DFT results

magnesium aluminate spinel, ε_[110] = +1%, uniaxial
functional: r2SCAN meta-GGA
density: 3.560 g/cm³
mean distance to the nearest neighbour: 1.917 Å
shortest distance from O to its first shell of neighbours: 1.912 Å
longest distance from O to its first shell of neighbours: 1.947 Å
mean transverse strain: -0.266 %
observed: unstrained MgAl2O4 (Fd-3m): density 3.582 g/cm³ (298 K)

Ga3InP2As2 (Cm)
functional: DFT (PBEsol)
lattice constant a: 13.25 Å
lattice constant b: 3.995 Å
lattice constant c: 6.940 Å
density: 4.917 g/cm³
mean distance to the nearest neighbour: 2.399 Å
β of the conventional cell: 99.92 °

AgAuSn8 (C222), -1% biaxial strain in the (100) plane
functional: r2SCAN meta-GGA
remark: without LO-TO splitting
top optical phonon: 139 cm⁻¹

SnNa2GeCl6 (R3), ε_[1-100] = -1.5%, uniaxial
functional: r2SCAN meta-GGA
volume: 30 Å³ per atom

PbMn5 (Cmmm)
functional: DFT (PBEsol)
bulk modulus: 182 GPa

GaCuMg2S4 (I-42m)
functional: DFT (PBEsol)
elastic constant C13: 59.94 GPa
elastic constant C33: 95.60 GPa
elastic constant C44: 30.46 GPa
Poisson's ratio (Hill average): 0.347
longitudinal speed of sound in a polycrystal: 5.689 km/s
transverse speed of sound in a polycrystal: 2.755 km/s

Ga3InSc4Sr4 (I4mm)
functional: PET-MAD-S 1.6 (machine-learned potential)
shear modulus (Hill average): 24.42 GPa
Young's modulus (Hill average): 62.00 GPa
highest zone-centre vibration of the computed cell: 257.1 cm⁻¹
energy of mixing from SrScIn and SrScGa in the P4/nmm structure: 11.18 meV/atom
Poisson's ratio (Hill average): 0.270
longitudinal speed of sound in a polycrystal: 4.380 km/s

V2TiSiC4 (P3m1), on the lattice of Ta2TiSiC4
functional: HSE06 hybrid DFT
density of states within about 0.2 eV of the Fermi level: 0.303 states/eV per atom

Hg4Pb2Se3S3 (P1)
functional: PET-OMAD-S (machine-learned potential)
lowest optical phonon at the zone centre (negative if imaginary): 20.54 cm⁻¹

chalcopyrite copper aluminum disulfide, (110) plane strained biaxially by -3%
functional: DFT-LDA
remark: doubtful: the result may owe much to the strain of another method's geometry
calculated smallest direct gap: 1.706 eV
observed: unstrained CuAlS2 (I-42d): band gap 3.4 eV

ZrMoSe3Te (P3m1), +1.5% shear strain between [1-100] and [0001]
functional: HSE06 hybrid DFT
calculated band gap: 0.0 eV

LuCuSi (P63mc)
functional: MS0
volume: 17 Å³ per atom
observed: LuCuSi (P63/mmc): volume 17.33 Å³/atom (diffraction)

Hf2ZrVN4 (P4mm)
functional: HISS
remark: not the ground state; doubtful
largest spin moment on one atom: 2.215 μB

Zn5CdS4Se2 (P3m1)
functional: PET-OMat-S (machine-learned potential)
energy of formation: -0.7 eV per atom

Ru2Mo (P-6m2)
functional: DFT-LDA
density of states within about 0.2 eV of the Fermi level: 0.904 states/eV per atom

Cu2YGe2 (I4/mmm)
functional: LAK
volume: 17 Å³ per atom

ordered Sr0.5Ca0.5Se3 (P-4)
functional: DFT (PBEsol)
energy of formation: -1.0 eV per atom

Cs2TiBr5I (I4mm)
functional: DFT (PBEsol)
bulk modulus: 11 GPa

LiGeP (P3m1)
functional: PET-OMat-S+D3(BJ) (machine-learned potential)
remark: without LO-TO splitting
top optical phonon: 364 cm⁻¹

CdGeBi2 (I-42d)
functional: DFT (PBEsol)
density of states within about 0.2 eV of the Fermi level: 0.119 states/eV per atom

ZrSc4O4 (I4/m)
functional: SevenNet-0 (machine-learned potential)
volume: 13 Å³ per atom

MoTa2NbB4 (Amm2)
functional: DFT (PBEsol)
volume: 11 Å³ per atom

tetragonal palladium oxide, ε_[001] = +1%, uniaxial
functional: optB86b-vdW
energy relative to the unstrained cell: 0.632 meV/atom
uniaxial stress, positive in tension: 1.723 GPa

Ca2RbCsP2 (P4mm)
functional: DFT (PBEsol)
hole mass (harmonic mean over directions): 0.782 m_e
shear modulus (Hill average): 11.92 GPa
Young's modulus (Hill average): 30.78 GPa
elastic constant C11: 50.91 GPa
elastic constant C12: 7.22 GPa

ScIn3O6 (P-6m2)
functional: HSE06 hybrid DFT
calculated band gap: 2.8 eV

ZrZnCu2Se4 (I-42m), +4.5% [001]/[100] shear strain
functional: DFT-LDA
energy relative to the unstrained cell: 1.642 meV/atom
shear stress: 0.572 GPa

AlVC2 (P3m1)
functional: DFT (PBEsol)
remark: without LO-TO splitting
top optical phonon: 704 cm⁻¹

Ge3Si11 (R3m)
functional: GFN1-xTB (tight binding)
volume: 22 Å³ per atom

BiScS2 (C2/c)
functional: DFT (PBEsol)
lowest optical phonon at the zone centre (negative if imaginary): 33.09 cm⁻¹

Mg5CdS2Se2Te2 (P1)
functional: r2SCAN meta-GGA
volume: 28 Å³ per atom

CuYOTe (P4/nmm)
functional: HSE06 hybrid DFT
remark: without LO-TO splitting
top optical phonon: 490 cm⁻¹

Ga5IrSc3 (P-62m)
functional: r2SCAN+SOC
energy of formation: -0.8 eV per atom